compound & symmetry & system & theory & volume per atom [Å³ per atom] & measured \\
\hline
trigonal Sb$_{3}$Ga$_{3}$N$_{5}$As & P3m1, no. 156 & - & rev-vdW-DF2 & 18 & - \\
V2PdAuS4 & P-31m & - & PET-MAD-S 1.6 (machine-learned potential) & 16 & - \\
tetragonal HfCo$_{2}$Sn & P4$_{2}$/mmc, no. 131 & - & PBEsol & 15 & HfCo2Sn (Fm-3m): volume = 15.03 Å³/atom (diffraction) \\
FeCl4 & I-42m & - & r2SCAN+D3(BJ) & 26 & - \\
rhombohedral H$_{4}$MnAs$_{3}$NS$_{6}$ & R3, no. 146 & +0.75% biaxial strain in the (0001) plane & PBEsol & 17 & unstrained H4MnAs3NS6 (R3): volume = 17.63 Å³/atom (93 K, diffraction) \\
tetragonal Zr$_{4}$GaB & P4/mcc, no. 124 & at 5 GPa & optPBE-vdW & 18 & - \\
InB2N2P & P3m1 & - & r2SCAN & 11 & - \\
Tl2MoBr5I & I4mm & - & r2SCAN & 33 & - \\
monoclinic Ni$_{6}$Cu$_{2}$SnPb$_{11}$ & Pm, no. 6 & - & MACE-MPA-0 (machine-learned potential) & 22 & - \\
BaAg2SnSe3Te & P1 & -2% biaxial strain in the (001) plane & r2SCAN & 29 & - \\
orthorhombic GeSiC$_{3}$ & Imm2, no. 44 & at 5 GPa & PBEsol & 10 & - \\
tetragonal HfMn$_{2}$As$_{2}$ & I4/mmm, no. 139 & - & LDA & 14 & - \\
monoclinic Ga$_{2}$Al$_{4}$N$_{3}$As$_{3}$ & Cm, no. 8 & +2% uniaxial strain along [010] & PBEsol & 16 & - \\
tetragonal Sm$_{2}$CrMoO$_{8}$ & I-4m2, no. 119 & +3% uniaxial strain along [001] & PBEsol & 15 & - \\
tetragonal Au$_{2}$InBi & P4/mmm, no. 123 & -2.25% uniaxial strain along [100] & PET-MAD-S 1.6 (machine-learned potential) & 24 & - \\
trigonal KIrS$_{2}$ & P-3m1, no. 164 & - & SevenNet-0 (machine-learned potential) & 21 & - \\